Calculated properties

With HSE06 hybrid DFT, we obtain for Mn₂S₄Tl (#10) a calculated bandgap energy of 0.00 eV.
With HSE06 hybrid DFT, we obtain for O₆SbTiTl (#149) (temperature: 300) a κph at room temperature along the most thermally conductive direction, from the BTE at the HSE06 level of 5.80 W/(m K), a Tr(κL)/3 of the isotope-pure crystal at room temperature from the phonon Boltzmann equation with HSE06 of 5.53 W/(m K), a HSE06-BTE ratio of four-phonon to total scattering for heat-conducting modes at room temperature of 5.5 %, a mean free path above which phonons carry half of the heat at room temperature (Boltzmann transport, HSE06) of 29.0 nm, an a-axis lattice thermal conductivity at room temperature (BTE, HSE06) of 5.80 W/(m K) and a κph,b (300 K, HSE06 BTE) of 5.80 W/(m K).
Experiment gives La2S3 (Pnma) a volume of 25.78 Å³/atom (diffraction). Calculations on alpha-lanthanum(III) sulfide with HSE06+D3 yield a volume per atom of 23.9 Å³/atom.
With r2SCAN meta-GGA, we obtain for Ge₄Ta₃Tm₂ (#14) a G-modulus of 95 GPa and a modulus of elasticity in tension of 236 GPa.